At the DFT-r2SCAN level, rhombohedral FeHf2NiO6 (R3, rhombohedral) (remark: doubtful: the run may have ended in a false, metastable or unconverged electronic or spin state) shows a max. atomic spin moment m_s of 3.707 μ_B.
According to DFT-HSE06, trigonal plutonium(III) oxysulfide (P-3m1, trigonal) (+2.4% [0001] uniaxial strain) has a max. atomic spin moment m_s of 4.956 μ_B, an E_strained − E_unstrained of 4.294 meV/atom and a uniaxial stress σ (positive in tension) of 3.224 GPa.
According to rVV10, triclinic C14H8Fe2N6O4S4 (P-1, triclinic) has a max. atomic spin moment m_s of 1.041 μ_B.
At the HSE06+D3(BJ) level, triclinic S3V (P-1, triclinic) (+4.5% shear deformation between [100] and [010]) shows a max. atomic spin moment m_s of 1.190 μ_B, an E_strained − E_unstrained of 3.978 meV/atom and a shear stress component of 1.697 GPa.
At the DFT-HSE06 level, Sr2FeMoO6 (I4/m) (remark: doubtful) shows a max. atomic spin moment m_s of 4.052 μ_B.
At the rVV10 level, triclinic C14H16Cu2N8S4 (P-1, triclinic) (at p = 2 GPa) shows a max. atomic spin moment m_s of 0.449 μ_B.
At the vdW-DF-cx+U level, monoclinic BaCoO8SSe (Cm, monoclinic) (parallel spin alignment) shows a max. atomic spin moment m_s of 2.795 μ_B.
According to DFT-r2SCAN, triclinic Cl7FeTe (P1, triclinic) (at p = 4 GPa) has a max. atomic spin moment m_s of 3.835 μ_B.
According to HISS, monoclinic MoSe8Ti2Zr (C2/m, monoclinic) ((100) biaxial strain, ε = +1.5%) has a max. atomic spin moment m_s of 1.958 μ_B.
According to LAK, AuCuFe2O4 (P-6m2) has a max. atomic spin moment m_s of 4.138 μ_B.
According to DFT-r2SCAN, Cu2CoI4 (Fmm2) (+1.5% biaxial strain in the (001) plane) has a max. atomic spin moment m_s of 2.399 μ_B, a median energy of optical transitions of 5.378 eV, an E_strained − E_unstrained of 1.165 meV/atom and a mean biaxial stress (tension positive) of 0.417 GPa.
At the WC level, rhombohedral CoCrO6Y2 (R-3, rhombohedral) shows a max. atomic spin moment m_s of 2.441 μ_B.
According to SCAN+rVV10, tetragonal gadolinium orthovanadate (P4/nbm, tetragonal) has a max. atomic spin moment m_s of 6.827 μ_B.
According to DFT-HSE06, VTe2 (P-6m2) (spins ferromagnetic) has a max. atomic spin moment m_s of 1.486 μ_B.
At the DFT (LDA) level, Li2NiO2 (P-3m1) (spins up-up-down) shows a max. atomic spin moment m_s of 1.453 μ_B and a total energy relative to the ferromagnetically initialised calculation of 44.71 meV per Ni atom.
According to rev-vdW-DF2, trigonal iron thiogallate (P-3m1, trigonal) (opposite spins on successive (0001) layers) has a max. atomic spin moment m_s of 3.215 μ_B and an energy relative to the ferromagnetically initialized state of 1.02 meV per Fe atom.
At the DFT (LDA) level, cubic BaCaInO6Ru (F-43m, cubic) (remark: not the ground state) shows a max. atomic spin moment m_s of 1.528 μ_B.
According to DFT-r2SCAN, LaNiO6Br (P312) (spins 120° spiral) has a max. atomic spin moment m_s of 1.642 μ_B and a total energy relative to the ferromagnetically initialised calculation of -6.171 meV per Ni atom.
At the SCAN level, tetragonal MnRbSb (P4/nmm, tetragonal) shows a max. atomic spin moment m_s of 4.217 μ_B. Measurements on it find an ordered moment of 4.22 μB (for Mn, at 9.9 K, by neutron diffraction).
According to M05, SrMg2NiF8 (P2/m) (spins parallel) has a max. atomic spin moment m_s of 1.775 μ_B.
At the AM05 level, RuCo3GeSi3 (R3) (-1% biaxial strain in the (0001) plane) (remark: doubtful: the smearing may have much effect on the result) shows a max. atomic spin moment m_s of 0.009 μ_B.
At the r2SCAN+rVV10 level, tetragonal MnPb4Se2Te3 (I4mm, tetragonal) (+2.4% (001) biaxial strain, out-of-plane dimension fixed) (remark: not the ground state) shows a max. atomic spin moment m_s of 4.591 μ_B, an E_strained − E_unstrained of 12.78 meV/atom and a mean biaxial stress (tension positive) of 2.620 GPa.
At the DFT-HSE06 level, rhombohedral Cr3O8Zn3 (R-3m, rhombohedral) (up-up-down spin configuration) shows a max. atomic spin moment m_s of 2.826 μ_B.
According to DFT-r2SCAN, cubic F6Hg2Mn2O (Fd-3m, cubic) has a max. atomic spin moment m_s of 4.480 μ_B.
At the r2SCAN+rVV10 level, orthorhombic osmium(IV) chloride (Cmmm, orthorhombic) ((001) biaxial strain, ε = +2%) shows a max. atomic spin moment m_s of 1.417 μ_B.
At the optPBE-vdW level, hexagonal AsHf6MnP (P-6, hexagonal) (opposite spins on successive (0001) layers) (remark: doubtful) shows a max. atomic spin moment m_s of 0.000 μ_B.
According to DFT-r2SCAN, tetragonal Ca2FeO6Ta (P4/mmm, tetragonal) (remark: doubtful: the k-mesh, or the interpolation on it, may be too coarse) has a max. atomic spin moment m_s of 3.999 μ_B.
According to DFT (LDA), cubic elemental iron (Fm-3m, cubic) (+0.5% [111] uniaxial strain) (remark: doubtful) has a max. atomic spin moment m_s of 0.272 μ_B. When unstrained Fe (γ, Fm-3m) is measured, the ordered moment is 0.7 μB (for Fe, neutron diffraction).
At the DFT-HSE06 level, tetragonal AcFeO4Sr (I4mm, tetragonal) (parallel spin alignment) shows a max. atomic spin moment m_s of 4.205 μ_B.
At the DFT-r2SCAN level, CoIn2TiO6 (R3) shows a max. atomic spin moment m_s of 2.664 μ_B.
According to DFT-HSE06, trigonal Cl6CrMgRb (P312, trigonal) (opposite spins on successive (0001) layers) has a max. atomic spin moment m_s of 2.961 μ_B.
At the DFT (LDA) level, tetragonal Cs2CuH4 (I4/mmm, tetragonal) (remark: doubtful: the smearing may have much effect on the result) shows a max. atomic spin moment m_s of 0.000 μ_B.